[r2SCAN+U] terbium chromate(V) (P2_1/c, no. 14) (remark: 4f moments left out): maximum on-site magnetic moment = 0.78 μ_B, saturation magnetic polarisation Js = 0.16 T, energy of the lowest non-ferromagnetic order relative to the ferromagnetic state = 2 meV per magnetic atom [observed: TbCrO4 (I41/a): ordered moment = 8.97 μB (for Tb, 2 K, neutron powder diffraction)]
[r2SCAN+rVV10] CrAgNaO4 (Cmcm, no. 63): volume per atom = 13.3 Å^3/atom
[BEEF-vdW] CdMg2P2 (P-4m2, no. 115): net magnetization = 0.00 μ_B/atom
[r2SCAN+rVV10] rutile titania (P4_2/mnm, no. 136): shear modulus μ = 118 GPa, Young modulus = 305 GPa [observed: shear modulus = 111 GPa (rutile), Young's modulus = 282 GPa (rutile, polycrystal, 298 K)]
[DFT-r2SCAN] calcium manganate (I4/mcm, no. 140): maximum on-site magnetic moment = 2.40 μ_B, saturation magnetic polarisation Js = 0.00 T, energy of the lowest non-ferromagnetic order relative to the ferromagnetic state = -57 meV per magnetic atom [observed: CaMnO3 (orthorhombic perovskite, Pnma): ordered moment = 2.75 μB (for Mn)]
[r2SCAN+rVV10] lithium nitridoborate (P4_2/mnm, no. 136): E_form = -0.98 eV/atom [observed: formation enthalpy = -534.5 kJ/mol (high-temperature oxide melt drop solution calorimetry)]
[DFT-r2SCAN] ReSnF8 (P4/mmm, no. 123): volume per atom = 12.7 Å^3/atom
[DFT-PBE] K3TeBr2 (P-62m): theoretical smallest valence-to-conduction band separation at the same k-point = 1.01 eV